Computed values

* demicheleite-(Cl) (BiClS), geometry: r2SCAN-rVV10: G₀W₀@PBE computed E$_{gap}$ 2.63 eV [lab value: band gap = 1.9 eV (powder)]
* tetragonal H$_{2}$Mg: hybrid DFT (HSE06) lattice parameter a 4.495 angstrom, c lattice constant 2.997 angstrom [lab value: a = 4.52, c = 3.025 Å (β, rutile type)]
* alpha-ZrSi (space group Pnma): HSE06+D3 ΔE$_{f}$ -1.16 eV atom⁻¹ [lab value: formation enthalpy = -0.802 eV/atom (FeB type, 298 K)]
* BeTe (space group F-43m): DFT (PBE) lattice parameter a 5.675 angstrom [lab value: a = 5.62 Å (zincblende (sphalerite type))]
* BiO$_{12}$Pb$_{3}$V$_{3}$ (space group Cc): PBE0 lattice parameter a 10.878 angstrom, unit-cell edge length b 15.389 angstrom, c lattice constant 9.404 angstrom, β angle 125.32 deg
* PdGa (space group P213): SCAN longitudinal sound velocity 4.81 km/s, transverse sound velocity 2.46 km/s, Debye characteristic temperature 336 K
* half-Heusler CoSbTi: AM05 rigidity modulus μ of the isotropic aggregate 82.8 GPa, E$_{iso}$ 211 GPa, Poisson coefficient ν in the isotropic approximation 0.276, second-order elastic constant C$_{11}$ 288 GPa, second-order elastic constant C$_{12}$ 91.3 GPa, second-order elastic constant C$_{13}$ 91.3 GPa [lab value: Young's modulus = 196 GPa (sound velocities)]
* PbFCl-type BiBrO: DFT (PBE) ΔE$_{f}$ -1.12 eV atom⁻¹ [lab value: formation enthalpy = -297 kJ/mol]
* B$_{12}$Ga$_{3}$IK$_{3}$S$_{12}$Sm (space group P6$_{3}$22): DFT (r2SCAN) mean atomic volume 21.1 Å³/atom [lab value: volume = 21.05 Å³/atom (293 K, diffraction)]
* tongbaite (C$_{2}$Cr$_{3}$): HSEsol spin moment at the Cr site 2.21 μ_B, spin moment at the C site 0.17 μ_B
* chalcopyrite As$_{2}$SnZn (space group I-42d): optB86b-vdW incompressibility 57 GPa
* diamond cubic Si: hybrid DFT (HSE06) computed E$_{gap}$ 1.15 eV [lab value: band gap = 1.1 eV (diamond cubic)]
* 3C-CSi: r²SCANh static dielectric constant ε$_{0}$ 9.5 [lab value: static permittivity = 9.7 (3C, 298 K)]
* Cr3Si-type GeV$_{3}$: RPBE lattice parameter a 4.799 angstrom [lab value: a = 4.769 Å (beta-W type (A15), X-ray diffraction)]
* Bi$_{2}$MnTe$_{4}$ (space group R-3m): rev-vdW-DF2 ΔE$_{f}$ -0.17 eV atom⁻¹
* O$_{6}$RbScSe$_{2}$ (space group P6$_{3}$mc): rev-vdW-DF2 lattice parameter a 5.659 angstrom, c lattice constant 11.935 angstrom [lab value: a = 5.593, c = 12.233 Å (298 K, diffraction)]
* HgIn2S4 (space group Fd-3m), on the r2SCAN structure: G₀W₀@HSE06 computed E$_{gap}$ 1.72 eV [lab value: band gap = 2.0 eV (spinel)]
* rock-salt HfN (space group Fm-3m): DFT (LDA) lattice parameter a 4.468 angstrom [lab value: a = 4.52 Å (experimental value quoted from Structure Reports)]
* fcc Cu: PBE0 mean atomic volume 12.0 Å³/atom [lab value: volume = 11.50 Å³/atom (diffraction)]
* B$_{2}$Bi$_{2}$O$_{7}$Zn (space group Pba2): DFT (r2SCAN) mean atomic volume 12.2 Å³/atom [lab value: volume = 12.13 Å³/atom (293 K, diffraction)]
* CdP4 (space group P21/c): vdW-DF3-opt2 mean atomic volume 20.5 Å³/atom [lab value: volume = 20.67 Å³/atom (diffraction)]
* Co2FeGa (space group Fm-3m): revTPSS lattice parameter a 5.636 angstrom [lab value: a = 5.737 Å]
* defect chalcopyrite Ga$_{2}$HgSe$_{4}$ (space group I-4): r²SCAN+D4 computed E$_{gap}$ 1.44 eV [lab value: band gap = 1.8 eV (powder, 295 K, diffuse reflectance)]
* L12 AlZr$_{3}$: PBE+D3 second-order elastic constant C$_{33}$ 158 GPa, second-order elastic constant C$_{44}$ 82.0 GPa, second-order elastic constant C$_{66}$ 82.0 GPa
* Fe2P-type GePt$_{2}$: r²SCAN+D4 lattice parameter a 6.707 angstrom, c lattice constant 3.543 angstrom [lab value: a = 6.68, c = 3.53 Å (Fe2P type)]
* CsSmCdSe3 (space group Cmcm): rVV10 ΔE$_{f}$ -1.36 eV atom⁻¹
* B1 ClNa: vdW-DF-cx rigidity modulus μ of the isotropic aggregate 15.5 GPa, E$_{iso}$ 38.4 GPa, Poisson coefficient ν in the isotropic approximation 0.237, second-order elastic constant C$_{11}$ 54.7 GPa, second-order elastic constant C$_{12}$ 9.2 GPa, second-order elastic constant C$_{13}$ 9.2 GPa [lab value: shear modulus = 14.7 GPa (polycrystal, 98% dense), Young's modulus = 40 GPa (polycrystal, hot forged), Poisson's ratio = 0.25 (cubic, polycrystal, 293 K), C11 = 48.6 GPa (ClNa type, single crystal), C12 = 12.4 GPa (single crystal, 298 K, adiabatic)]
* zinc-blende SeZn (space group F-43m): r²SCAN+rVV10 incompressibility 68 GPa [lab value: bulk modulus = 62.5 GPa]
* wurtz-kesterite Li$_{2}$Se$_{4}$SnZn: BEEF-vdW mean atomic volume 25.9 Å³/atom [lab value: volume = 24.45 Å³/atom (296 K, diffraction)]
* pyrochlore La2Hf2O7 (space group Fd-3m): DFT (PBEsol) (remark: without LO-TO splitting) highest phonon wavenumber at q = 0 (without LO–TO splitting) 747 1/cm [lab value: highest zone-centre phonon = 755 cm⁻¹ (pyrochlore, powder, highest Raman-active mode, F2g, Raman spectroscopy)]
* GdMnO3 (space group Pnma): BEEF-vdW spin moment at the Gd site 6.81 μ_B, spin moment at the Mn site 3.22 μ_B
* B$_{2}$BaCuO$_{5}$ (space group C2): r²SCAN+U, with HSE06's ε∞ (remark: with the DFT code's ε∞) static dielectric constant ε$_{0}$ 7.6 [lab value: static permittivity = 7.3 (ceramic, microwave frequency)]